According to r2SCAN, Pb4SnTe5 (100) in Immm (d_slab = 9.1 Å) has a computed smallest direct gap of 1.025 eV. Experiment gives Pb0.8Sn0.2Te (alloy, Fm-3m) a band gap of 0.21 eV (300 K, p-type, near-surface region, from extrapolation of capacitance curve, electrolyte capacitance-voltage). According to HSE06, the (110) surface of Ag2GeSiS4 in Pmn21 (10.3 Å film) has a computed smallest direct gap of 2.925 eV. At the HLE17 level, the (100) surface of InGa2As2Sb in Imm2 (4.2 Å film) shows a computed smallest direct gap of 1.750 eV. According to LDA, ordered Mg0.5Hg0.5O (001) in C2/c (d_slab = 10.7 Å) has a computed smallest direct gap of 2.256 eV. According to HSE12s, MgAgInSe3 in Cm has a computed smallest direct gap of 1.363 eV. At the HSE06 level, NbAsO5 in P4/n shows a computed smallest direct gap of 5.345 eV. According to HSE06, MgCdZnS3 (100) in Imm2 (d_slab = 7.9 Å) has a computed smallest direct gap of 3.280 eV. According to r2SCAN+rVV10, Sr2PbSnO6 (010) in P21/c (d_slab = 8.8 Å) has a computed smallest direct gap of 1.285 eV. At the r2SCAN+D3(BJ)-ATM level, SrLaGaO4 in I4mm shows a computed smallest direct gap of 4.015 eV. According to HSE06+D3(BJ), a sheet of Sn2Se3Te in Pmn21 (1 layer) has a computed smallest direct gap of 0.659 eV. According to HSE06, Na2ZrSe3 in C2/m has a computed smallest direct gap of 2.312 eV. According to HSE06, CuInS2 (010) in Pnma (d_slab = 9.5 Å) has a computed smallest direct gap of 1.429 eV. In experiments on bulk CuInS2 (chalcopyrite, I-42d), the band gap is 1.5 eV (298 K). According to HSE06, Rb3AuSn4 in Pmmn has a computed smallest direct gap of 1.254 eV. At the PBEsol+D3 level, InGa2AlO6 in C2/c shows a computed smallest direct gap of 2.143 eV. At the LDA level, ordered Mg0.25Zn0.75O in P21/m shows a computed smallest direct gap of 1.645 eV. When Mg0.25Zn0.75O (alloy, wurtzite, P63mc) is measured, the band gap is 3.8 eV (film, 300 K, optical absorption). According to HSE06, NaCdAs (001) in Pnma (d_slab = 4.0 Å) has a computed smallest direct gap of 1.196 eV.